Calculated properties

We ran GGA-PBEsol on aluminium tetraoxycarbide (#36) and found that its formation energy is -2.33 eV per atom. In experiments on Al4CO4 (Cmc21), the formation enthalpy is -2303 kJ/mol, or -2.652 eV/atom (powder, 298.15 K, vapour pressure measurements).

When ScInAlN3 (P3m1) is calculated with SevenNet-0 (machine-learned potential), the formation energy is -0.86 eV per atom.

We ran MACE-MPA-0 (machine-learned potential) on CdHg6Se2Te5 (R3m) and found that its formation energy is -0.23 eV per atom.

When Ti$_{3}$GeN$_{4}$O$_{2}$ (#1) is calculated with AM05 (remark: doubtful: it includes the strain energy of another functional's geometry), the formation energy is -1.65 eV per atom.

We ran rSCAN on KScHfSnO6 (Pm) (remark: doubtful: it includes the strain energy of another functional's geometry) and found that its formation energy is -2.77 eV per atom.

When SnSi3GeC3 (Cm) is calculated with GGA-PBE (remark: doubtful: it includes the strain energy of another functional's geometry), the formation energy is 0.39 eV per atom.

When HfV2H4 (I41/a) is calculated with r²SCAN, the formation energy is -0.35 eV per atom.

We ran PBEsol+D3(BJ) on Ga$_{3}$Li$_{2}$NaS$_{3}$Se$_{3}$ (#157) (remark: doubtful: it includes the strain energy of another functional's geometry) and found that its formation energy is -0.87 eV per atom.